Computed values

At the PBEsol level, Mo2InCsO8 in P-3m1 shows a mass density of 3.921 g cm⁻³, an avg. NN distance r_NN of 1.911 angstrom, a lattice parameter along the a axis of 5.876 angstrom, a c-axis lattice parameter of 8.038 angstrom and an average distance from the In site to its 6 nearest neighbors of 2.132 angstrom. At the PBE level, CsBaClBr2 in P4/mmm shows a mass density of 3.184 g cm⁻³, an avg. NN distance r_NN of 3.346 angstrom, a lattice parameter along the a axis of 6.362 angstrom, a c-axis lattice parameter of 5.997 angstrom and an average distance from the Ba site to its 6 nearest neighbors of 3.120 angstrom. According to PBEsol, Ge3ZrSn2O9 in P-3m1 (remark: doubtful: it includes the strain energy of another functional's geometry) has a formation enthalpy of -1.57 eV/atom. According to PBE+D3(BJ), 2H-NbS2 in P6_3/mmc (in the NbSe2 lattice) has a D(E) averaged from about 0.2 eV below to about 0.2 eV above E_F of 0.973 states/eV per atom, an unscreened plasma energy averaged over polarisation directions of 2.821 eV, a ħω_p,ab of 3.298 eV, a bare c-axis plasma frequency ω_p,c of 1.457 eV, a ρ_0λ averaged over transport directions of 15.63 10⁻¹⁶ Ω m² and a basal-plane ρλ of 11.64 10⁻¹⁶ Ω m². At the PET-OMat-S (machine-learned potential) level, NiCuGe2 in Pnnm shows a volume of 14.9 A^3/atom. At the PBE level, NaCl-type NaBr (6 GPa) shows a volume of 22.7 A^3/atom. Experiment gives NaBr (Fm-3m) at ambient pressure a volume of 26.64 Å³/atom (diffraction). At the LDA level, LiAuS in Fddd (+3% biaxial strain in the (100) plane, other dimensions held) shows a strain energy of 9.956 meV atom⁻¹ and an average in-plane stress (σ_xx + σ_yy)/2 (tensile > 0) of 2.834 GPa. According to PBEsol, niccolite (NiAs) (15 GPa) has a volume of 12.8 A^3/atom. Measurements on NiAs (P63/mmc) at ambient pressure find a volume of 14.07 Å³/atom (diffraction). At the optB88-vdW level, RuCo in Cmcm shows a D(E) averaged from about 0.2 eV below to about 0.2 eV above E_F of 1.303 states/eV per atom. According to AM05, NiAs-type NiBi in P63/mmc has a volume of 19.1 A^3/atom. At the PBEsol level, ordered Ge0.9Si0.1 in R3m (remark: doubtful: the gap is so narrow that the bands may be crossed or inverted) shows a calculated bandgap energy of 0.13 eV. According to PBEsol, antifluorite Mg2Ge (remark: doubtful: the gap is so narrow that the bands may be crossed or inverted) has a calculated bandgap energy of 0.07 eV. Measurements on it find a band gap of 0.57 eV (CaF2 type, indirect, optical). At the MACE-MPA-0 (machine-learned potential) level, PtNiGe2 in P21/m (-1.5% biaxial strain in the (001) plane) shows a strain energy of 3.404 meV atom⁻¹ and an average in-plane stress (σ_xx + σ_yy)/2 (tensile > 0) of -2.263 GPa. At the PBE level, FeSi-type RuSi in P2_13 (remark: without LO-TO splitting) shows a top zone-centre optical mode of 434 cm^-1. According to PBE, PtPd2 in I4/mmm has a D(E) averaged from about 0.2 eV below to about 0.2 eV above E_F of 2.102 states/eV per atom. According to rev-vdW-DF2, PtCrTe4 in P2/m has a D(E) averaged from about 0.2 eV below to about 0.2 eV above E_F of 0.380 states/eV per atom, a degree of spin polarisation around E_F of 16.36 % and a maximum atom-resolved spin moment of 2.818 Bohr magnetons. According to MACE-MPA-0 (machine-learned potential), Al2GaIn3Sb6 in P-4m2 (+2% (001) biaxial strain) has a volume of 33.3 A^3/atom. At the PET-OMat-S+D3(BJ) (machine-learned potential) level, W3MoSe8 in Pmm2 (-1.5% uniaxial strain along [010]) shows a strain energy of 0.900 meV atom⁻¹ and a σ_uniaxial (tensile > 0) of -1.000 GPa. At the r²SCAN level, rock-salt CsCl shows a volume of 43.0 A^3/atom. In the lab, it shows a volume of 43.24 Å³/atom (diffraction). At the PBE level, WZrTi2Si4 in Pm shows a formation enthalpy of -0.58 eV/atom. At the Stillinger-Weber (force field) level, a two-dimensional crystal of WSeTe (ε_biax = +0.8% in plane) shows a strain energy of 1.677 meV atom⁻¹ and a mean in-plane 2D stress (positive = tensile) of 0.980 N/m. At the PBE+D3(BJ) level, ordered Cd0.5Zn0.5Cl2 in C2/m (-1.2% (100) biaxial strain) shows a lattice parameter along the a axis of 11.95 angstrom, a unit-cell parameter b of 3.647 angstrom, a c-axis lattice parameter of 6.381 angstrom, a mass density of 3.885 g cm⁻³, an avg. NN distance r_NN of 2.503 angstrom and a shortest Cd–X distance (X in the first shell) of 2.623 angstrom. According to PBE, B2 FeTi (+3.6% (001) biaxial strain) (remark: doubtful) has a D(E) averaged from about 0.2 eV below to about 0.2 eV above E_F of 0.354 states/eV per atom. According to LDA, ordered W0.25Mo0.75N in Imm2 (-3.6% strain applied along the [001] axis) has a volume of 9.7 A^3/atom. According to HSE06@PBE, Li2ClF in P4/mmm (+3% strain applied along the [100] axis) has a calculated bandgap energy of 7.85 eV. According to PET-OMAD-S (machine-learned potential), ZrAg2BaTe4 in Cmm2 (-0.5% strain applied along the [010] axis) has a volume of 32.8 A^3/atom. At the PET-OMat-S (machine-learned potential) level, AlIn6As5Sb2 in Cm shows a Debye temperature Θ_D from the average sound velocity of 229.6 K. According to revPBE, Sn2Cu2AuNi3 in Pm (+2.4% (001) biaxial strain) has a D(E) averaged from about 0.2 eV below to about 0.2 eV above E_F of 0.607 states/eV per atom, a strain energy of 7.647 meV atom⁻¹ and an average in-plane stress (σ_xx + σ_yy)/2 (tensile > 0) of 3.183 GPa. According to MACE-MPA-0 (machine-learned potential), GaRu2EuAs in I4mm has a polycrystalline shear modulus in the Voigt-Reuss-Hill approximation of 47.71 GPa, a Young's modulus E in the Hill approximation of 122.5 GPa, an elastic stiffness constant C11 of 148.5 GPa, an elastic stiffness constant C12 of 67.78 GPa, an elastic stiffness constant C13 of 69.09 GPa and an elastic stiffness constant C33 of 141.6 GPa. According to HSE06@PBE, ordered InGa0.5Al0.5O3 in P-6m2 (-0.5% (0001) biaxial strain) has a calculated smallest valence-to-conduction band gap at the same k-point of 3.811 eV. At the PW91 level, SnCu2Ag in F-43m (8 GPa) shows a volume of 15.4 A^3/atom. According to PW91, wurtzite SiGe in P63mc (-1.5% uniaxial strain along [11-20]) has a volume of 21.8 A^3/atom.